Computed values

Ag3BiCl7 (1 1 0) surface [No. 8] by r2SCAN+rVV10 (remark: may be polar) → surface energy 0.2 J/m²
Mg3Cd2O5 [No. 11], non-spin-polarized by DFT-r2SCAN → calculated band gap 0.6 eV
SrBi5O9 [No. 1] by r2SCAN+rVV10 → net moment per magnetic atom with spins free to turn 0.00 μB
Ti2Nb3Fe10Sn5 [No. 44] by PBEsol+DMFT at 600 K with a fixed double counting, paramagnetic → paramagnet's gap by DMFT 0.0 eV, largest instantaneous local moment along one axis by DMFT 2.32 μB, paramagnet's largest lasting local moment along one axis by DMFT 1.80 μB
Ga2IrO6 [No. 149] by DFT-HSE06 → calculated band gap 1.1 eV
spinel MgCr2S4 by DFT-HSE06 → calculated band gap 2.4 eV
Cr3Co7Ga6 [No. 115] by DFT-r2SCAN → formation energy -0.1 eV per atom
AgCuPtS2 [No. 36] by r2SCAN+rVV10 → formation energy -0.2 eV per atom
Ca3N2 [R32] by DFT-r2SCAN → electronic permittivity by r2SCAN 6.25
CrAuAl2 [Cmmm] by DFT-r2SCAN → net magnetic moment 0.0 μB per atom
Ni3Cu3Te [No. 12] by DFT-r2SCAN (remark: the magnetic order is undecided) → largest atomic moment 0.51 μB, magnetisation 0.07 T, size of the spin polarisation at Fermi level 21 %, lead of parallel spins over the best other order 0.0 meV per magnetic atom
Mg2Ga2O3 [No. 6] by DFT-r2SCAN → net magnetic moment 0.0 μB per atom
CaCN2 [R-3m] by DFT-r2SCAN → net magnetic moment 0.0 μB per atom
Cu2MnTiO6 [No. 1] by r2SCAN+U → density 5.42 g/cm³, energy above competing phases 107 meV/atom
half-Heusler LiMnAs by DFT-r2SCAN → largest atomic moment 4.16 μB, magnetisation 0.00 T, lead of parallel spins over the best other order -182 meV per magnetic atom [measured: LiMnAs (tetragonal, antiferromagnetic, P4/nmm): ordered moment = 3.72 μB (for Mn, 1.6 K, neutron powder diffraction)]
AuCr2SbO4 [No. 146] by r2SCAN+U+rVV10 → largest atomic moment 2.41 μB, magnetisation 0.00 T, size of the spin polarisation at Fermi level 0.00 %, lead of parallel spins over the best other order -62 meV per magnetic atom